## cubic BaTiO3 (space group Pm-3m, No. 221), uniaxial [110] strain of +0.5%
PBEsol results
remark: without LO-TO splitting
highest zone-center phonon frequency: 466 cm⁻¹
observed: unstrained BaTiO3 (tetragonal perovskite, P4mm): highest zone-centre phonon 520 cm⁻¹ (powder, 300 K, Raman spectroscopy)

## half-Heusler LuNiSb (space group F-43m)
r²SCAN results
remark: without LO-TO splitting
highest zone-center phonon frequency: 189 cm⁻¹